First-principles data

compound & space group & case & functional & remark & result & measured \\
\hline
GeSi3 & P2/m & - & Tersoff (force field) & - & mean atomic volume 20.6 Å^3/atom & - \\
Ti2VCN2 & Imm2 & - & PET-MAD-S 1.6 (machine-learned potential) & - & mean atomic volume 9.4 Å^3/atom & - \\
intermetallic Ti12In2TlSn & P-6m2 & uniaxially strained by +1.5% along [0001] & PW91 & - & N(E) within ~0.4 eV of EF 1.223 states/eV per atom & - \\
intermetallic Ni2RhAl3 & P4/mmm & - & PBEsol & - & calculated band gap Eg 0.00 eV & - \\
RuCo3GeSi3 & R3 & - & PBEsol & - & net magnetization 0.11 μ_B/atom & - \\
HfSnSSe3 & - & sheet & PBE & - & ⟨dNN⟩ 2.634 angstrom; thickness excluding van der Waals radii 3.441 angstrom; a-axis lattice constant 3.753 angstrom; length of lattice vector b 13.33 angstrom; mean bond length between the Sn site and its 6 nearest neighbours 2.720 angstrom & - \\
GeSiC2 & P-6m2 & ε = +1% along [0001], all other strain components zero & PBEsol+D3(BJ)-ATM & - & static dielectric constant 18.9 & - \\
magnesium zinc oxide (MgZnO2) & P3m1 & - & WC & - & bulk modulus B 131 GPa & - \\
potassium manganese oxide (K2Mn2O3) & P2_1/c & -1.5% (100) biaxial strain & PBE & - & a-axis lattice constant 6.125 angstrom; length of lattice vector b 6.356 angstrom; unit cell dimension c 6.452 angstrom; density 3.425 g/cc; ⟨dNN⟩ 2.215 angstrom; minimum first-shell distance around O 2.012 angstrom & - \\
M'-LuTaO4 & P2/c & - & PBEsol & - & energy difference ΔE with respect to the Pc phase -32.26 meV/atom & - \\
L12 Pt3Fe & Pm-3m & - & LDA & not the ground state & density 18.91 g/cc; ⟨dNN⟩ 2.710 angstrom; a-axis lattice constant 3.832 angstrom; mean bond length between the Pt site and its 12 nearest neighbours 2.710 angstrom & density = 18.42 g/cm³ (isoferroplatinum, calculated from X-ray cell), a = 3.87 Å \\
ZrNCl & - & sheet, +1.5% uniaxial strain in its plane, at right angles to a shortest lattice vector & PBE0@PBE & - & calculated band gap Eg 3.83 eV & - \\
L10 MnGa & P4/mmm & at 3 GPa & LDA & - & calculated band gap Eg 0.00 eV & - \\
hafnium zirconium tin sulfide (HfZrSn2S8) & Pm & +1% (001) biaxial strain & vdW-DF-cx & - & calculated band gap Eg 0.78 eV & - \\
indium gallium aluminum phosphide (In4GaAlP6) & Cm & uniaxially strained by +3% along [100] & r2SCAN & - & hole effective mass mh* harmonically averaged over directions 0.212 m_0 & - \\
yttrium nickel oxide (Y2NiO4) & I4/mmm & - & PBE & - & N(E) within ~0.2 eV of EF 0.338 states/eV per atom; spin polarization around the Fermi energy -55.46 %; highest spin magnetic moment among all atomic sites 0.293 Bohr magnetons & - \\
titanium niobium silicide (Ti3NbSi4) & Pmmm & - & PBEsol & - & mean atomic volume 14.5 Å^3/atom & - \\
rubidium nitride (RbN2) & I4/mmm & - & r2SCAN & - & mean atomic volume 21.4 Å^3/atom & - \\
intermetallic MnFeNi2 & Imm2 & +1.5% (001) biaxial strain & PBEsol & - & maximum distance from Mn to its first-shell neighbors 2.503 angstrom; ε⊥ (normal to the (001) plane) -1.609 % & - \\
intermetallic CaCdSn2 & P4/mmm & (001)-plane biaxial strain: +2.4%, cell clamped out of plane & PBE & doubtful & E_strained − E_unstrained 7.878 meV/atom & - \\
barium magnesium titanium oxide (BaMgTi2O6) & R3m & - & PBE & - & hole effective mass mh* harmonically averaged over directions 1.498 m_0 & - \\
beta-Si3N4 & P63/m & started as P63 & revPBE+D3(BJ) & - & calculated band gap Eg 4.33 eV & Si3N4 (amorphous): band gap = 5.0 eV (stoichiometric) \\
B2 ScAl & Pm-3m & +3% (111) biaxial strain & PET-OMAD-S (machine-learned potential) & - & mean atomic volume 19.8 Å^3/atom & - \\
orthorhombic BaTiO3 & - & uniaxially strained by -1.5% along [001] & LDA & - & E_strained − E_unstrained 2.072 meV/atom; uniaxial stress (+ tensile, − compressive) -3.918 GPa & - \\